DFT results

Calculations on MoCr$_2$Nb$_2$Ta [Cmmm, no. 65] with r2SCAN yield a ρ of 10.17 g/cm³, a mean nearest-neighbour distance of 2.624 angstrom, an a of 3.170 angstrom, a cell length b of 4.560 angstrom, a lattice constant c of 12.80 angstrom and a ⟨d$_{NN}$⟩ (Cr site, 8-fold coordination) of 2.686 angstrom.
With DD-RSH-CAM, we obtain for ordered In$_{0.5}$Ga$_{0.5}$BN$_2$ [Amm2, no. 38] (+3.6% strain applied along the [010] axis) a calculated VBM–CBM gap of 3.4 eV.
With optPBE-vdW, we obtain for KHI$_2$ [R-3m, no. 166] an effective mass of electrons of 0.45 m_e.
With HSE06, we obtain for ordered In$_{0.6}$Al$_{0.4}$P$_{0.8}$Sb$_{0.2}$ [Imm2, no. 44] (-1.6% strain applied along the [100] axis) a calculated lowest direct band-gap energy E$_{dir}$ of 1.214 eV, a strain-induced change in total energy of 2.084 meV per atom and a σ$_{uniaxial}$ (tensile > 0) of -1.671 GPa.
Calculations on ordered In$_{0.5}$Al$_{0.5}$N [P3m1, no. 156] (+1% biaxial strain parallel to (11-20)) with OFR2 yield a strain-induced change in total energy of 3.300 meV per atom and a direction-averaged in-plane stress σ$_{ip}$ (positive for tension) of 3.213 GPa.
Calculations on BiCaBaAsO$_6$ [R3, no. 146] with r2SCAN yield an effective mass of electrons of 0.42 m_e.
Calculations on VBa$_3$Se$_5$ [I4/mcm, no. 140] with PBEsol yield an enthalpy of formation of -1.6 eV per atom.
Calculations on Ba2Zn2SiIn [P-6m2] with HSE06 yield a compression modulus of 37 GPa.
With PBEsol, we obtain for Sc5Ga3N8 [P4mm] a lowest zone-center optical phonon frequency (negative if imaginary) of 23.13 1/cm.
Calculations on ordered SbNTe$_{0.5}$Se$_{0.5}$ [P-1, no. 2] with BEEF-vdW (remark: doubtful: it relaxed to a cell whose proportions differ from the given one's by over 8%) yield a reciprocal of the direction-averaged inverse hole effective mass of 0.373 m_e.
With MACE-MPA-0+D3(BJ) (machine-learned potential), we obtain for InHg$_2$AgSe$_3$S [Cm, no. 8] an atomic volume of 28 Å³/atom.
With PBEsol, we obtain for Al$_2$InZr [I-4m2, no. 119] a directionally averaged resistivity–mean free path product of 16.80 10⁻¹⁶ Ω m², a ρλ figure of merit for basal-plane transport of 16.39 10⁻¹⁶ Ω m², a (ρλ)_c of 17.69 10⁻¹⁶ Ω m², a Poisson's ratio from the Hill-averaged bulk and shear moduli of 0.201, a polycrystalline longitudinal sound velocity of 5.917 km/s and a transverse acoustic velocity v$_T$ in polycrystalline form of 3.620 km/s.
With r2SCAN+D3(BJ), we obtain for SbInSe$_2$Te [Cm, no. 8] a ⟨d$_{NN}$⟩ (In site, 5-fold coordination) of 2.827 angstrom.
With rev-vdW-DF2, we obtain for Al$_2$PtMo [P4/mmm, no. 123] (-3% biaxial strain parallel to (001)) a D(E) averaged from about 0.2 eV below to about 0.2 eV above E$_F$ of 0.769 states/eV per atom, an average band velocity magnitude at E$_F$ of 2.973 10⁵ m/s, a strain-induced change in total energy of 10.31 meV per atom and a direction-averaged in-plane stress σ$_{ip}$ (positive for tension) of -4.027 GPa.
With MACE-MPA-0 (machine-learned potential), we obtain for CoHfP [P-6m2, no. 187] (remark: without LO-TO splitting) a highest phonon wavenumber at q = 0 (without LO–TO splitting) of 369 1/cm.
With HSE06, we obtain for K3RbS2 [P-4m2] (at 0.5 GPa) an atomic volume of 35 Å³/atom.
With MN15-L, we obtain for FeTaO$_4$ (iron(III) tantalate) [I-4m2, no. 119] (-3.6% biaxial strain parallel to (001)) a magnetic moment of 0.0 Bohr magnetons per atom.
With LDA, we obtain for Hg$_3$STe$_2$ [Cc, no. 9] an atomic volume of 31 Å³/atom.
Calculations on BeRb$_2$Cs$_2$As$_2$ [R-3m, no. 166] with HSE06 yield an atomic volume of 41 Å³/atom.
With BLYP, we obtain for K2CdSnS4 [I-42m] an effective mass of electrons of 0.32 m_e.
Calculations on LiTa$_2$ [P2$_1$/m, no. 11] (in the Ta$_2$Cu lattice) with r2SCAN yield a D(E) averaged from about 0.2 eV below to about 0.2 eV above E$_F$ of 1.001 states/eV per atom.
Calculations on trigonal silver dicyanamide (AgC$_2$N$_3$) with PBEsol (remark: doubtful: two programs disagree under PBEsol) yield an atomic volume of 15 Å³/atom. Measurements on AgC2N3 (Pnma) find a volume of 14.53 Å³/atom (diffraction).
With r2SCAN, we obtain for ordered Y$_2$In$_{0.5}$Ga$_{0.5}$N$_3$ [P2/m, no. 10] an enthalpy of formation of -1.3 eV per atom.
Calculations on ordered Cd$_{0.2}$Hg$_{0.8}$Se$_{0.2}$Te$_{0.8}$ [R3m, no. 160] (+1.5% biaxial strain parallel to (11-20)) with r2SCAN yield a lowest zone-center optical phonon frequency (negative if imaginary) of 16.64 1/cm.